Calculated properties

Cd₂Cs₄TeSe₃ (Cm, No. 8) by DFT-HSE06 → calculated E_g^dir 2.93 eV
WLi₂O₄ (I-4, No. 82) by DFT-PBE → atomic volume 14.1 Å^3/atom; vs experiment: WLi2O4 (C2/c): volume 10.36 Å³/atom (diffraction)